Calculated properties

When MnAs (Pnma) is measured, the volume is 16.73 Å³/atom (diffraction). With r2SCAN+D3, we obtain for α-MnAs [P63/mmc] a volume per atom of 17.0 Å³/atom.